DFT results

According to PET-OMAD-S (machine-learned potential), a neutral Pt-site vacancy in La$_{2}$PtZnGe$_{2}$ (lanthanum platinum zinc germanide) (P$\bar{6}$m2) (pure-element reservoirs, 24-atom supercell) has an energy of formation of 2.37 eV.

At the RPBE level, alpha-O$_{3}$Ti$_{2}$(0001) (9.3 Å thick layer) shows a surface energy per unit area of 1.39 J m-2.

According to r2SCAN meta-GGA, CFKO$_{3}$Sr(11$\bar{2}$0) (P$\bar{6}$m2) (7.8 Å thick layer) has a surface energy per unit area of 0.52 J m-2.

According to rev-vdW-DF2, a Cl dopant on a Te site (site 1 of 3) in ordered MoSe$_{0.5}$Te$_{1.5}$ (P3m1) (substituted fraction x = 1/12) has a ΔE$_{sub}$ of -0.32 eV.

At the DFT (PBE) level, dhcp Al(0001) (7.1 Å thick layer) shows a vacuum work function of 3.85 eV. As measured, Al (Fm-3m) has a work function of 4.41 eV.

At the DFT (PBEsol) level, the (001) surface of α-Sr2VO4 (I4/mmm) (19.2 Å film) shows a net spin moment of 0.11 Bohr magnetons per atom.

According to HSE06 hybrid DFT, HfO$_{4}$Si(100) (P$\bar{4}$2$_{1}$m) (6.7 Å thick layer) has an ionisation energy of 8.97 eV.

According to DFT (PBE), ordered Ba$_{0.5}$Sr$_{0.5}$Hf$_{0.25}$Zr$_{0.75}$O$_{3}$ (P4mm) has an electron band mass of 0.49 m_e.

At the DFT (PBEsol) level, ordered Cd$_{0.5}$Mg$_{0.5}$S$_{0.5}$Te$_{0.5}$(11$\bar{2}$0) (P3m1) (6.5 Å thick layer) shows a calculated electronic band gap of 2.03 eV.

At the SCAN level, TiO$_{2}$ (titanium oxide) (Fd$\bar{3}$m) shows a calculated widest band gap in the vicinity of the Fermi level of 3.787 eV and a calculated E$_{gap}$ (HOMO-LUMO) of 3.787 eV. Experiment gives TiO2 (phase not stated) a band gap of 3.0 eV (298 K).

At the r2SCAN meta-GGA level, alpha-H$_{2}$NNa (Fddd) shows an ε$_{s}$ of 5.0.

According to DFT (PBEsol), the (100) surface of IrCu2Al3 (Cmmm) (8.4 Å film) has a density of states within about 0.2 eV of the Fermi energy of 0.270 states/eV per atom.

At the DFT (PBEsol) level, the (100) surface of Ni4GeSi (Pmn21) (5.6 Å film) shows a vacuum work function of 4.94 eV.

At the r2SCAN meta-GGA level, ZrTaNb$_{4}$N$_{6}$ (zirconium tantalum niobium nitride) (Cm) shows an average volume per atom of 11.1 Å3/atom.

According to r2SCAN meta-GGA, the (100) surface of ZrTiSi2 (P21/m) (15.4 Å film) has a vacuum work function of 3.48 eV.

According to DFT (PBE), the (11-20) surface of GaAlPSb (R3m) (6.2 Å film) has an ionisation energy of 4.86 eV.

At the DFT (PBEsol) level, ordered Sn$_{0.125}$Si$_{0.875}$ (R3m) shows a cell length a of 3.932 angstrom and a c of 38.75 angstrom.

According to PET-MAD-S 1.6 (machine-learned potential), CHf$_{2}$N$_{3}$Zr$_{2}$ (R$\bar{3}$m) has a bulk modulus K of 204 GPa.

According to DFT-LDA, the (010) surface plane of MoFeAl$_{6}$ intermetallic (C2/m) (9.1 Å thick layer) (remark: doubtful) has a vacuum work function of 4.56 eV.

According to DFT (PBEsol), orthorhombic IrSi(100) (8.3 Å thick layer) has a vacuum work function of 5.08 eV. In experiments on IrSi (Pnma), the work function is 5.08 eV (photoemission in UHV).

At the PBE0@PBE level, a freestanding sheet of InS (indium sulfide) (P$\bar{6}$m2) (4-layer-thick film) shows a calculated minimum direct energy gap of 2.375 eV. In experiments on bulk InS (β, orthorhombic), the smallest direct gap is 2.58 eV.

At the DFT (PBEsol) level, the (001) surface of B20 NiSi (P213) (11.3 Å film) (remark: doubtful: it includes the strain energy of another functional's geometry) shows a surface energy per unit area of 1.12 J m-2.

According to MACE-MPA-0+D3(BJ) (machine-learned potential), a neutral S-site vacancy (site 1 of 3) in S$_{3}$SeSnTi (P3m1) ((0001) biaxial strain ε = +1.6%, 24-atom cell, relative to the pure elements) (remark: doubtful: the cells may differ in a second way, such as a distortion that only some of them made, so their differences needn't come from the stated change) has an energy of formation of 1.86 eV.

According to r2SCAN meta-GGA, ordered Ga$_{0.5}$Al$_{0.5}$As (R3m) has a cell length a of 4.012 angstrom, a c of 39.28 angstrom, a calculated density of 4.487 g/cc, a mean distance to the closest neighbouring atom of 2.454 angstrom and a shortest interatomic distance of 2.452 angstrom.